Simulation summary

Within HSE06, CaTiIrGa (space group F-43m, no. 216) is found to have a formation energy of -0.49 eV atom⁻¹.
Zr2CoNiSb2 (space group P-4m2, no. 115) was studied in optB88-vdW, where its N(E) within ~0.2 eV of EF equals 0.466 states/eV per atom.
Within WC, Mo2FeB2 (space group P4/mbm, no. 127) (+2.4% biaxial strain in the (110) plane) is found to have a N(E) within ~0.2 eV of EF of 0.561 states/eV per atom, a spin polarization near EF of -28.47 % and a largest single-site spin moment (m_max) of 1.755 μB.
Ta3HfO8 (space group I-42m, no. 121) (on the lattice of Ta3TiO8) was studied in r2SCAN, where its average nearest-neighbor distance equals 2.169 angstrom and its mean bond length between the Hf site and its 8 nearest neighbours equals 2.201 angstrom.
rock-salt CdS (space group Fm-3m) (-4.5% biaxial strain in the (110) plane, other dimensions held) was studied in SevenNet-l3i5+D3(BJ) (machine-learned potential), where its strain energy per atom equals 50.22 meV atom⁻¹ and its average in-plane normal stress (+ tensile, − compressive) equals -10.01 GPa.
Sr2Ni2SnSi3 (space group Cm, no. 8) (-1.5% uniaxial strain along [100]) was studied in r2SCAN, where its N(E) within ~0.4 eV of EF equals 0.412 states/eV per atom, its strain energy per atom equals 1.448 meV atom⁻¹ and its tension-positive uniaxial stress equals -1.574 GPa.
Within r2SCAN, Cr2FeGaN (space group P4/mmm, no. 123) (remark: doubtful) is found to have a polycrystalline shear modulus in the Voigt-Reuss-Hill approximation of 58.69 GPa, an E_Hill of 147.3 GPa, a C11 of 168.9 GPa, a C12 of 29.39 GPa, a C13 of 64.54 GPa and a C33 of 294.9 GPa.
Within HSE06+BSE, K3ScF6 (space group I4/m, no. 87) is found to have an exciton binding energy (lowest direct state) of 2.969 eV, an EX (lowest bright state) of 6.061 eV and a real part of the complex refractive index at 589 nm with excitonic effects of 1.488.
Within HSEsol, Zn2CdHgSe4 (space group I-42m, no. 121) is found to have a computed Eg^dir of 1.296 eV.
Within r2SCAN, BaSrAgP (space group F-43m, no. 216) is found to have a computed Eg of 0.44 eV.
Cr6PdGa (space group Pm-3) was studied in r2SCAN, where its unit cell dimension a equals 4.581 angstrom, its crystal density equals 8.430 g cm⁻³ and its average nearest-neighbor distance equals 2.254 angstrom.
Within PBEsol, Mg5CuNi2O8 (space group P4/mmm, no. 123) (remark: doubtful) is found to have an average volume per atom of 9.2 A^3/atom.
Within LDA, Al3PAs2 (space group I-4m2, no. 119) is found to have a computed Eg of 1.31 eV.
Within r2SCAN, TiPdAu6 (space group C2/m, no. 12) (+1% uniaxial strain along [100]) is found to have a unit cell dimension a of 9.080 angstrom, a cell parameter along the b axis of 4.064 angstrom, a unit-cell parameter c of 8.299 angstrom, a crystal density of 16.38 g cm⁻³, an average nearest-neighbor distance of 2.840 angstrom and a minimum first-shell distance around Ti of 2.844 angstrom.
Nb4In3 (space group I4/mmm, no. 139) was studied in PBEsol+DMFT, where its largest lasting magnetic moment of any d shell in the paramagnetic regime equals 0.117 μB, its highest instantaneous on-site magnetic moment of the d electrons equals 1.755 μB and its QP mass enhancement equals 1.108.
PdPt3Se8 (space group R-3, no. 148) (+2.4% biaxial strain in the (0001) plane, other dimensions held) was studied in r2SCAN, where its N(E) within ~0.4 eV of EF equals 0.638 states/eV per atom, its strain energy per atom equals 15.85 meV atom⁻¹ and its average in-plane normal stress (+ tensile, − compressive) equals 4.998 GPa.
anticotunnite Li2O (at 4 GPa) was studied in MVS, where its electron effective mass equals 0.98 m_e.
KO2I (space group C2/c, no. 15) was studied in HSE06, where its computed Eg equals 2.62 eV.
ZrTeFI (space group R3m) was studied in rVV10, where its average volume per atom equals 25.7 A^3/atom.
Within r2SCAN, PbSnMgTe3 (space group Imm2) is found to have a formation energy of -0.56 eV atom⁻¹.
Within optPBE-vdW, ZnP2 (space group R3m, no. 160) (remark: without LO-TO splitting) is found to have a maximum zone-center phonon frequency (no LO-TO splitting) of 372 cm^-1.
Sb2AlNAs2 (space group P-3m1, no. 164) was studied in HSE12, where its N(E) within ~0.2 eV of EF equals 0.168 states/eV per atom.
Sc4FeCo3 (space group P4/mmm, no. 123) was studied in r2SCAN (remark: doubtful), where its N(E) within ~0.2 eV of EF equals 0.627 states/eV per atom.
Within r²SCAN+rVV10, Hf4SnSe5Te5 (space group P3m1, no. 156) is found to have a N(E) within ~0.4 eV of EF of 0.183 states/eV per atom.
Sr2TiSnO6 (space group Pmm2, no. 25) was studied in MACE-MPA-0+D3(BJ) (machine-learned potential), where its average volume per atom equals 12.8 A^3/atom.
AgC2N3 (space group Pnma, no. 62) (-1.5% biaxial strain in the (001) plane) was studied in r2SCAN, where its unit cell dimension a equals 15.81 angstrom, its cell parameter along the b axis equals 3.454 angstrom, its unit-cell parameter c equals 6.335 angstrom, its crystal density equals 3.340 g cm⁻³, its average nearest-neighbor distance equals 1.338 angstrom and its minimum first-shell distance around Ag equals 2.061 angstrom. When AgC2N3 (Pnma) is measured, a = 16.133, b = 3.612, c = 5.983 Å (diffraction, on the paper's own axes).
zinc-blende HgTe (-3% biaxial strain in the (110) plane) was studied in LAK, where its average volume per atom equals 36.7 A^3/atom. In the lab, unstrained HgTe (F-43m) shows a volume of 33.85 Å³/atom (diffraction).
Ag5Te2Cl (space group C2/m, no. 12) (on the lattice of Ag5Se2Cl) was studied in mTASK, where its electron effective mass equals 0.25 m_e.
Within MGGAC, CeCu2BiO2Se2 (space group P4mm, no. 99) is found to have a magnetic moment of 0.12 μB per atom.
SrAu4Sn (space group F-43m, no. 216) was studied in r2SCAN, where its average volume per atom equals 21.5 A^3/atom.
Within SCAN, Mn3HgS4 (space group Pmm2, no. 25) (remark: not the ground state) is found to have a largest single-site spin moment (m_max) of 4.473 μB.
Hf5Os4Co (space group P4/mmm, no. 123) (-3% biaxial strain in the (001) plane) was studied in HSE06, where its computed Eg equals 0.00 eV.